Simulation summary

Calculations on Be2Zn4Se2Te3S in Cm with PBEsol yield a volume per atom of 23 Å³/atom.
With LDA, we obtain for VAu in Pmma, orthorhombic a volume per atom of 15 Å³/atom.
Calculations on ScAl5N6 in P3m1 with PET-OMAD-S (machine-learned potential) yield a volume per atom of 11 Å³/atom.
With HISS, we obtain for Ba₂SrMn₂O₈ in R3̄m, rhombohedral a volume per atom of 15 Å³/atom.
Calculations on Mn5Al in P4/mmm with PET-OMat-S (machine-learned potential) yield a volume per atom of 12 Å³/atom.
With r2SCAN, we obtain for SnTiO3 in P21/m a volume per atom of 14 Å³/atom.
With HSE06, we obtain for InGa5Bi6 in P3m1 a volume per atom of 33 Å³/atom.
Calculations on BaLaAuTe₃ in P2₁/m, monoclinic with r2SCAN (remark: doubtful: this method may have relaxed the cell to another structure than the given one) yield a volume per atom of 36 Å³/atom.
With r2SCAN+D3(BJ)-ATM, we obtain for ZnGa2GeO6 in P-3m1 a volume per atom of 11 Å³/atom.
With HSE12, we obtain for B1 YAs a volume per atom of 25 Å³/atom. When it is measured, the volume is 24.21 Å³/atom (diffraction).
Calculations on Co₂Al₂Si in P3̄m1, trigonal (+2% [0001] uniaxial strain) with PBEsol yield a volume per atom of 13 Å³/atom.
Calculations on SrPdSi₃ in I4mm, tetragonal with PBEsol yield a volume per atom of 18 Å³/atom.
Calculations on SrMg₅ in P6/mmm, hexagonal with PBEsol yield a volume per atom of 27 Å³/atom.
Calculations on alpha-Ti (+1% [112̄0] uniaxial strain) with LDA yield a volume per atom of 16 Å³/atom. Measurements on unstrained Ti (P63/mmc) find a volume of 17.64 Å³/atom (diffraction).
Calculations on In₂GaAlP₄ in Pm, monoclinic with PBEsol yield a volume per atom of 23 Å³/atom.
With HISS, we obtain for Sn₂Cd₃SSe₄ in R3m, rhombohedral a volume per atom of 24 Å³/atom.
With HSE06, we obtain for LaPt₂GaGe in I4mm, tetragonal a volume per atom of 20 Å³/atom.
With BEEF-vdW, we obtain for PtGe₂ in Pnnm, orthorhombic a volume per atom of 19 Å³/atom. Measurements on it find a volume of 17.39 Å³/atom (diffraction).
Calculations on Mo₂SSeTe₂ in R3m, rhombohedral (-1.2% equibiaxial strain in (0001)) with rVV10 yield a volume per atom of 22 Å³/atom.
Calculations on MgZn₂O₃ in P3m1, trigonal (+1% equibiaxial strain in (0001)) with LDA yield a volume per atom of 11 Å³/atom.
Calculations on wurtzite BeO with r2SCAN+rVV10 yield a volume per atom of 7 Å³/atom. Experiment gives it a volume of 6.90 Å³/atom (diffraction).
With TM, we obtain for Hf₂TiN in P6₃/mmc, hexagonal a volume per atom of 16 Å³/atom.
With PBEsol, we obtain for zinc-blende CdSe in F-43m (+1.5% biaxial strain in the (111) plane) a volume per atom of 29 Å³/atom. When unstrained CdSe (P63mc) is measured, the volume is 28.05 Å³/atom (diffraction).
With HISS+SOC, we obtain for CdHg2Zn2Se5 in R3m (+2.4% biaxial strain in the (0001) plane) a volume per atom of 27 Å³/atom.